BaMo6S8 (space group R-3)
functional: the RPA on formation and cohesion (on r2SCAN's orbitals)
formation energy E_f at the RPA level: -1.00 eV atom⁻¹
RPA atomization energy per atom: 5.11 eV atom⁻¹

zinc-blende cadmium telluride
functional: GW (G0W0 from r2SCAN)
computed electronic band gap: 1.80 eV
experiment: band gap = 1.56 eV (zincblende, 300 K)

beta-boron oxide
functional: HSE06
computed minimum direct energy gap: 10.89 eV

Ba3Fe2O6 (space group P21/c)
functional: r2SCAN+U
density: 4.96 g/cc
energy above the lowest-energy combination of other phases: 43 meV/atom

Y(NO3)3 (yttrium nitrate) (space group P21/c)
functional: an optimally tuned hybrid (PBE-based)
tuned SR EXX fraction: 36.3 %
spread Ω of the Wannier function used in the optimal tuning: 1.67 Å²

hexagonal Mn5Si3
functional: r2SCAN
largest atomic magnetic moment: 3.25 μB
saturation magnetic polarisation Js: 1.62 T
absolute DOS spin polarization at EF: 8 %
energy gain of the FM state over the most stable alternative spin configuration: 88 meV per magnetic atom
experiment: ordered moment = 2.3 μB (for Mn, the largest of the sites' moments)

BaAs2 (space group Pc)
functional: r2SCAN
density: 5.27 g/cc
energy above the lowest-energy combination of other phases: -1 meV/atom
cohesion energy: 3.57 eV atom⁻¹

CuPt-ordered GaAlAs2 (space group R3m)
functional: r2SCAN
energy of the decomposition reaction yielding solid As: 0.90 eV per As atom
first-step mass loss due to As release: 30.4 %